DFT results

When Ru3Al2 [P-6m2] is calculated with r2SCAN+rVV10, the V/N is 15.3 Å^3/atom. When WVSi2 [Pmc21] is calculated with SevenNet-0 (machine-learned potential), the enthalpy of formation is -0.37 eV per atom. When Fe3Ni3Se8 [C2/m] (-4.5% biaxial strain in the (001) plane) is calculated with MACE-MPA-0 (machine-learned potential), the V/N is 15.9 Å^3/atom. When L10 FePd [P4/mmm] (spins ferromagnetic) is calculated with SCAN, the average DOS within approximately ±0.4 eV of the Fermi level is 0.580 states/eV per atom, the spin polarisation near the Fermi level is -56.31 % and the maximum atom-resolved spin moment is 3.158 μB. Experimentally, FePd (P4/mmm) has an ordered moment of 3.01 μB (for Fe, extrapolated from room temperature to 0 K, by neutron diffraction).